| formula | symmetry | functional | result | measured |
|---|---|---|---|---|
| NaBaPdH3 | P63/mmc | r2SCAN | calculated band gap 1.84 eV | - |
| BaCdSbP | P4/nmm | r2SCAN+rVV10 | width of the hyperbolic range of photon energy 1.20 eV; chroma C* 10; lightness L* 60; redness a* 1; yellowness b* -10; least plasma energy over polarisations 0.22 eV | - |
| zircon-type LuVO₄ | No. 141 | r2SCAN | volume 12.8 Å³ per atom | volume 12.80 Å³/atom (298 K, diffraction) |
| Li₂PbTeO₆ | No. 146 | HSE06 | calculated band gap 2.48 eV | - |
| LiSn₃ | No. 166 | r2SCAN | energy of formation -0.12 eV per atom | - |
| NaMg₄(AsO₄)₃ | No. 122 | r2SCAN | largest coupling of a longitudinal thickness vibration 0.2 %; largest longitudinal piezoelectric strain coefficient 1.2 pC/N; largest longitudinal piezoelectric stress coefficient 0.18 C/m²; largest transverse coefficient e31,f of a clamped film 0.17 C/m²; largest longitudinal piezoelectric voltage coefficient 18.4 mV m/N; largest harvesting figure e31,f²/ε 0.4 GPa | - |
| alpha-BiBr | C2/m | r2SCAN+rVV10 | hole mass in the heaviest direction 2.59 mₑ; holes' distance to the next band at their edge 0.10 eV; electrons' least distance to the next band, among the states near their edge 0.01 eV; holes' least distance to the next band, among the states near their edge 0.03 eV | - |
| NaLiZnSe₂ | No. 119 | r2SCAN | density 3.94 g/cm³; energy above competing phases 59 meV/atom; cohesive energy 2.95 eV/atom | - |